Calculated properties

| compound | symmetry | system | experimental value | theory | calculated band gap [eV] |
|---|---|---|---|---|---|
| AlGa2N3 | Imm2 | +1.5% biaxial strain in the (001) plane | AlGa2N3 (alloy, P63mc): band gap = 4.09 eV (film, photoluminescence peak) | rev-vdW-DF2 | 2.28 |